Simulation summary

crystal & symmetry & case & functional & remark & result & lab value \\
\hline
zinc-blende GaBi & F-43m, cubic & - & r2SCAN+rVV10 & - & volume 31.5 A^3/atom & - \\
VZn3 & Pm-3m, cubic & spin-restricted & r2SCAN & - & volume 13.5 A^3/atom & VZn3 (Pm-3m): volume = 14.24 Å³/atom (diffraction) \\
Fe6CoIrPt & P-3m1 & (0001) surface & r2SCAN & - & work function φ 3.84 eV & - \\
V2Fe4Si5 & Ibam & - & r2SCAN & the magnetic order is undecided & net magnetic moment μ 0.32 μB per atom & - \\
TiTaOs8 & Pm, monoclinic & - & r2SCAN & - & formation energy -0.10 eV/atom & - \\
Fe4PS7 & R3 & - & r2SCAN & - & volume 13.3 A^3/atom & - \\
Bi2SnO6 & Pna21, orthorhombic & - & HSE06 & - & theoretical bandgap 2.69 eV & - \\
Ni3ZrO5 & Pca21, orthorhombic & - & r2SCAN+U & - & ρ 6.18 g/cm³; formation energy with respect to competing phases 44 meV/atom & - \\
SrLa5Ni2N6 & P4/nmm, tetragonal & - & r2SCAN & - & volume 17.7 A^3/atom & - \\
YWN3 & Pnma & no spin & r2SCAN & - & formation energy -1.22 eV/atom & - \\
ScNbMoO7 & Cm, monoclinic & - & r2SCAN & - & net magnetic moment μ 0.00 μB per atom & - \\
MgCN2 & Cmcm, orthorhombic & spin-restricted & r2SCAN+rVV10 & - & volume 12.2 A^3/atom & - \\
Ca3Mg2As2S2 & R-3m, rhombohedral & - & r2SCAN & - & ρ 3.03 g/cm³; formation energy with respect to competing phases 27 meV/atom; cohesive energy Ec 4.07 eV/atom & - \\
CuAlSnF7 & P1, triclinic & - & r2SCAN+rVV10 & the magnetic order is undecided & net magnetic moment μ 0.01 μB per atom & - \\
RuPd3P5 & Cmc21 & - & r2SCAN+rVV10 & - & net magnetic moment μ 0.00 μB per atom & - \\
Mg30CoAlO32 & P4/mmm, tetragonal & - & r2SCAN+U & - & bulk modulus B0 168 GPa & - \\
Mg3ZnO4 & I4/mmm & - & AFQMC on cohesion (with the RPA's size correction) & - & auxiliary-field QMC cohesive energy E_coh 4.81 eV/atom; correlation share of E_coh 33 % & - \\
Cr2GeO5 & C2/c, monoclinic & - & r2SCAN & - & rigidity modulus 114 GPa; Young's modulus of elasticity 289 GPa & - \\
Pt2CoAl & P4/mmm, tetragonal & - & r2SCAN & - & formation energy -0.65 eV/atom & - \\
brezinaite (Cr3S4) & C2/m & - & r2SCAN & - & highest magnetic moment on any atom 3.19 μ_B; μ_0M_s 0.00 T; abs((N_↑ − N_↓)/(N_↑ + N_↓)) at EF 0.00 %; ferromagnetic stabilization energy relative to the lowest competing magnetic order -11 meV per magnetic atom & ordered moment = 2.3 μB (monoclinic, for Cr, neutron diffraction) \\
Ra6Bi2O11 & I-4, tetragonal & - & r2SCAN & - & formation energy -2.18 eV/atom & - \\
BaZr(BO3)2 & R-3c, rhombohedral & - & HSE06 & - & theoretical direct gap Eg^dir 6.04 eV & - \\
KTlHfTiTe4 & P2/m, monoclinic & j: 0.1, double counting: fixed, bands: r2scan, kelvin: 600 & r2SCAN+DMFT at 600 K with J = 0.1 eV and a fixed double counting, paramagnetic & - & charge gap of the paramagnetic DMFT solution 0.0 eV; maximum persistent local magnetic moment along one axis in the paramagnetic state (DMFT) 1.06 μ_B; largest instantaneous local magnetic moment along one axis from DMFT 1.62 μ_B & - \\
VMn3Co8Si4 & Pm-3m & - & r2SCAN & - & highest magnetic moment on any atom 3.22 μ_B; μ_0M_s 1.19 T; abs((N_↑ − N_↓)/(N_↑ + N_↓)) at EF 100 %; ferromagnetic stabilization energy relative to the lowest competing magnetic order 119 meV per magnetic atom & - \\
HfNbO4 & I41md, tetragonal & - & PBEsol & - & highest magnetic moment on any atom 0.45 μ_B; μ_0M_s 0.16 T; abs((N_↑ − N_↓)/(N_↑ + N_↓)) at EF 90 %; ferromagnetic stabilization energy relative to the lowest competing magnetic order 19 meV per magnetic atom & - \\
YCrNbO7 & P-1 & - & r2SCAN+rVV10 & - & formation energy -2.72 eV/atom & - \\
Li2Ca2NdYF12 & P3, trigonal & - & r2SCAN0 & - & ρ 4.44 g/cm³; formation energy with respect to competing phases 34 meV/atom & - \\
ScNbFe3Ge & P63mc & - & r2SCAN & - & rigidity modulus 86 GPa; Young's modulus of elasticity 216 GPa & - \\
Mn7Ti4O18 & P3, trigonal & - & r2SCAN+U & - & formation energy -2.45 eV/atom & - \\
ZrSn2O4 & I4/mmm & - & diffusion Monte Carlo on cohesion (with LDA's fixed nodes) & - & DMC atomization energy per atom 5.77 eV/atom & - \\
Zn2S3 & Pna21 & - & r2SCAN+rVV10 & - & net magnetic moment μ 0.00 μB per atom & - \\
Ga6Se & P4/mmm, tetragonal & - & r2SCAN & - & ρ 5.78 g/cm³; formation energy with respect to competing phases 321 meV/atom; cohesive energy Ec 2.67 eV/atom; DOS at the Fermi level 0.37 per eV per atom & - \\